| Crystal | Symmetry | Case | Functional | Remark | Result | experiment |
|---|---|---|---|---|---|---|
| rhombohedral MgO₄V₂ | R3m | - | mBEEF | - | electronic density of states near the Fermi level (within about 0.4 eV) 0.351 states/eV per atom; electron spin polarization in an energy window around EF 100 %; largest local magnetic moment (spin contribution) 2.000 μB | MgO4V2 (tetragonally distorted spinel, I-4m2): ordered moment = 0.47 μB (for V, neutron diffraction) |
| tetragonal Ga₂LaNiRu | P4/nmm | neutral Ga vacancy (VGa) (4-fold site), 30 atoms per supercell | HSE06 | - | electronic density of states near the Fermi level (within about 0.4 eV) 0.455 states/eV per atom | - |
| cubic Cu₁₂NiPt₃ | Im3̄m | - | EAM (force field) | - | polycrystalline shear modulus in the Voigt-Reuss-Hill approximation 56.92 GPa; Young's modulus (Voigt–Reuss–Hill average) 152.4 GPa; maximum zone-centre vibrational frequency of the computational cell 281.7 cm⁻¹; ΔH_mix relative to PtCu₃ (Pm3̄m) and NiCu₃ (Pm3̄m) 2.515 meV/atom; polycrystalline Poisson's ratio ν (Hill average) 0.339; vL (polycrystal) 4.319 km s⁻¹ | - |
| Fr2TeS2 | Cmc21 | (110) surface, 19.2 Å film | PET-MAD-S 1.6 (machine-learned potential) | - | specific surface energy 0.23 J/m^2 | - |
| cubic AlFeMnNb | F4̄3m | (110) slab, 4.2 Å slab | HSE06 | - | calculated energy gap 0.00 eV | - |
| orthorhombic Ag₂HgLa₄Sn | Pmmm | - | r2SCAN+rVV10 | - | electronic density of states near the Fermi level (within about 0.4 eV) 0.900 states/eV per atom | - |
| orthorhombic Cd₈SeTe₇ | Fmm2 | neutral Se on the Te site (SeTe) (site 1 of 3), 32 atoms per supercell | HSE06 | - | calculated maximum gap around the Fermi energy 1.388 eV; calculated E_LUMO − E_HOMO 1.388 eV | - |
| rhombohedral Sb₂SnTe₄ | R3̄m | Nb-on-Sn substitution (NbSn), 1 in every 4 substituted | r2SCAN+rVV10 | - | total magnetization of the cell 3 μB; largest local magnetic moment (spin contribution) 2.100 μB | - |
| tetragonal AuFe₂Pt | P4/mmm | (110) slab, 3.8 Å slab | PBEsol+DMFT | - | calculated energy gap 0.00 eV | - |
| tetragonal AgMg₄Y₅ | P4/mmm | neutral Mg vacancy (VMg) (8-fold site), 40 atoms per supercell | HSE06 | - | electronic density of states near the Fermi level (within about 0.4 eV) 0.805 states/eV per atom | - |
| SrPdAuAs2 | P4/nmm | (100) surface, 8.9 Å film | r²SCAN | - | mean nearest-neighbour distance 2.664 Å; distance between the top and bottom atomic planes of the slab 6.976 Å; smallest interatomic separation 2.444 Å | - |
| HfTa2Ge2 | P4/mbm | Sb substituting for Ge, 1 in 12 | r²SCAN | - | electronic density of states near the Fermi level (within about 0.4 eV) 0.386 states/eV per atom | - |
| tetragonal MgSO₄ (magnesium sulfate) | I4̄ | - | SCAN | - | median of the energy distribution of optical transitions 13.61 eV | - |
| trigonal AsCNbTi | P3̄m1 | (112̄0) slab, 8.1 Å slab | HSE06 | doubtful: it includes the strain energy of another functional's geometry | specific surface energy 2.40 J/m^2 | - |
| monoclinic Co₄FeNi₈ | C2/m | - | r²SCAN | - | smallest interatomic separation 2.430 Å | - |
| Zr2Rh2Au | P4/mbm | (100) surface, 3.7 Å film | r²SCAN | - | mean nearest-neighbour distance 2.650 Å; distance between the top and bottom atomic planes of the slab 2.254 Å; smallest interatomic separation 2.584 Å | - |